First-principles data

- B4DyLaRu6 (P6/mmm): PBE average DOS within approximately ±0.4 eV of the Fermi level 1.412 states/eV per atom, near-EF spin polarization -45.02 %, highest spin magnetic moment among all atomic sites 4.713 μB
- CdMnSeTe (Cm), Bi_Se defect, sublattice concentration 1/8: PBEsol calculated occupied-unoccupied gap 0.000 eV
- ordered In0.5Al0.5N, (11-20) surface slab, approximately 8 Å thick, indexed in the ordered unit cell, with Ga on the outermost In sites: PBEsol ionization potential (IP) 5.65 eV
- ordered Sc0.8In0.2N (I4/m): PBE θD from elastic constants 732.8 K
- AlLaO6ScY (I-4): MACE-MPA-0 (machine-learned potential) LaYAl2O6–LaYSc2O6 mixing energy (I-42m endmembers as reference) -0.126 meV atom⁻¹
- half-Heusler LuNiSb, Sc_Lu defect, sublattice concentration 1/8: PBEsol a 6.166 Å, average bond length at the dopant site (4 nearest neighbors) 2.630 Å, relative change in volume per atom -0.812 %
- hcp Zn (P6_3/mmc), (10-10) face, 6.8 Å thin film: PBEsol γ_surf 0.81 J/m^2; vs lab value: Zn (P63/mmc): mean surface energy = 0.83 J/m² (at melting point)
- Mo2W (P-3m1), Zr_W defect, with 11.1% zirconium: BLYP average DOS within approximately ±0.4 eV of the Fermi level 0.612 states/eV per atom
- ZrTi3O8 (I-42m): PBE (remark: doubtful: it includes the strain energy of another functional's geometry) ZrO2–TiO2 mixing energy (P42/nmc endmembers as reference) -9.690 meV atom⁻¹
- GaO3Sc (Pnma), (100) face, 10.8 Å thin film: CHGNet 0.3.0 (machine-learned potential) γ_surf 0.93 J/m^2
- In (R-3m): PBE average DOS within approximately ±0.2 eV of the Fermi level 0.416 states/eV per atom, Fermi velocity averaged over the Fermi surface 14.74 10⁵ m/s
- K4ZnP2 (R-3m), neutral P vacancy, under +1% of biaxial strain in the (0001) plane, 28-atom cell, from the pure elements: PBE (remark: doubtful: it includes the strain energy of another functional's geometry) E_form 2.61 eV
- MgS3TeZn3 (P3m1), P_Te defect, sublattice concentration 1/4: LDA (remark: doubtful: it includes the strain energy of another functional's geometry) substitution energy E_sub 0.05 eV
- In4S2SeTe (Pm): HSE06@PBE calculated E_gap 1.07 eV
- CsHgSe3Y (Cmcm), (110) face, 8.1 Å thin film: PBEsol ionization potential (IP) 5.27 eV
- zinc-blende Si0.5Ge0.5, (110) face, 3.9 Å thick hydrogen-passivated film: r2SCAN+rVV10 ionization potential (IP) 5.16 eV
- C2HgPbTi4 (P-6m2), (11-20) face, 6.3 Å thin film: PBEsol average DOS within approximately ±0.2 eV of the Fermi level 0.970 states/eV per atom
- ordered Zn0.5Hg0.5Te (R3m), (11-20) face, 4.5 Å thin film: r2SCAN+rVV10 γ_surf 0.27 J/m^2
- Cd3S2Se (P-3m1): LDA calculated E_gap 0.00 eV
- romarchite (OSn), 2D sheet, number of layers: 2: LDA cleavage energy Ecl 0.57 J/m^2
- AuMg (R-3m): SevenNet-l3i5 (machine-learned potential) mean atomic volume 18.1 Å³/atom; vs lab value: AuMg (Pm-3m): volume = 17.48 Å³/atom (diffraction)
- blue gold (AuIn2), (111) face, 15.1 Å thin film: PBE+D3(BJ) (remark: doubtful: it includes the strain energy of another functional's geometry) γ_surf 0.83 J/m^2
- Al2NiRh (P4/mmm), (110) face, 4.1 Å thin film: optB88-vdW average DOS within approximately ±0.2 eV of the Fermi level 0.558 states/eV per atom
- LiAg2Cd (Fm-3m), (110) surface, 4.6 Å film: PBEsol mean nearest-neighbour (NN) spacing 2.802 Å, z_max − z_min of the slab's atomic positions 3.074 Å, smallest interatomic separation 2.799 Å